Crystal; Space group; Case; observed; Functional; Remark; V/N [A^3/atom]
zincblende aluminum antimonide; -; P = 4.5 GPa; AlSb (F-43m) at ambient pressure: volume = 28.86 Å³/atom (diffraction); revTPSS; -; 27.5
TiMoAl6; P4/mmm; +2% uniaxial strain along [001]; -; DFT (PBE); -; 15.6
ordered Hf0.8Zr0.2N; I4/mmm, No. 139; -; -; PET-MAD-S 1.6 (machine-learned potential); -; 11.7
Ru3Co; Pmm2, No. 25; -; -; LAK; doubtful; 13.6
YLuO3; P6_3/mmc, No. 194; -; -; DFT (PBE); -; 14.9
CdI2-type tin(IV) selenide; -; +1.5% uniaxial strain parallel to [11-20]; unstrained SnSe2 (P-3m1): volume = 25.74 Å³/atom (diffraction); PET-OMat-S+D3(BJ) (machine-learned potential); -; 25.3
CsNSe; Amm2; -; -; DFT (PBEsol); -; 26.4
PtNiGeSi; Pm; +1% biaxial strain in the (100) plane; -; PET-OMat-S (machine-learned potential); -; 14.6
EuMg2Bi2; P-3m1, No. 164; (0001) biaxial strain, ε = +1.6%; unstrained EuMg2Bi2 (P-3m1): volume = 30.90 Å³/atom (173 K, diffraction); DFT (PBEsol); -; 30.6
PZT 50/50; Pmm2, No. 25; -; -; PW91; -; 14.3
Ta4CN; P31m, No. 157; -; -; DFT (PBEsol); -; 13.3
Sn3GeS2Se6; P-3m1, No. 164; -; -; PBE+D3(BJ); -; 23.9
YAH (yttrium orthoaluminate); -; -; volume = 12.34 Å³/atom (diffraction); PET-MAD-S 1.6 (machine-learned potential); -; 11.8
sodium indate; R-3m, No. 166; -; -; PBE+D4; -; 15.8
zinc-blende SiGe; F-43m; -0.5% biaxial strain in the (001) plane; -; Tersoff (force field); -; 21.1
ordered Sn0.5Ge0.5; R-3m, No. 166; +1.5% uniaxial strain parallel to [11-20]; -; GFN1-xTB (tight binding); -; 28.5
arsenic pentafluoride; I4/m, No. 87; P = 1 GPa; AsF5 (P63/mmc) at ambient pressure: volume = 15.42 Å³/atom (diffraction); SevenNet-l3i5+D3(BJ) (machine-learned potential); -; 13.0
lanthanum hexaboride; Pm-3m, No. 221; (111) biaxial strain, ε = -1%; unstrained LaB6 (Pm-3m): volume = 10.26 Å³/atom (diffraction); DFT (r2SCAN); -; 10.1
silicon dioxide; I4_1/amd, No. 141; -; SiO2 (P3121): volume = 12.56 Å³/atom (diffraction); DFT (PBEsol); -; 8.8
GeSi2; I-4m2; +2% uniaxial strain along [001]; -; GFN1-xTB (tight binding); -; 22.9
Ni3Cu; R-3m, No. 166; -; -; SevenNet-0 (machine-learned potential); -; 11.0
GaAlBN3; P3m1; at 5 GPa; -; DFT (PBEsol); -; 9.1
CaCuSnO4; I4mm, No. 107; -; -; DFT (PBEsol); -; 11.7
ordered Sn0.5Ge0.5C2; P3m1, No. 156; -; -; DFT (r2SCAN); -; 11.4
MoAg; P-6m2, No. 187; -; -; DFT (r2SCAN); -; 16.3
Mo3CrCN3; Pm, No. 6; P = 3 GPa; -; SCAN; -; 9.5
ordered Ge0.25Si0.75O2; C2, No. 5; (001) biaxial strain, ε = +1.5%; -; PET-MAD-S 1.6 (machine-learned potential); -; 14.8
Sb2O3; Pccn; +1.5% biaxial strain in the (001) plane; unstrained Sb2O3 (Pccn): volume = 16.50 Å³/atom (diffraction); DFT (PBEsol); -; 16.6
BaSr2Ru3O9; P4/mmm, No. 123; -1% uniaxial strain parallel to [100]; -; DFT (PBE); -; 12.7
ZrAlB4; Pmmm, No. 47; (001) biaxial strain, ε = +2%; -; PET-MAD-S 1.6 (machine-learned potential); -; 10.0
In3P2Sb; F222, No. 22; -; -; DFT (PBEsol); -; 28.7
Ti2CN; P4/mmm, No. 123; -; -; MACE-MPA-0 (machine-learned potential); -; 9.8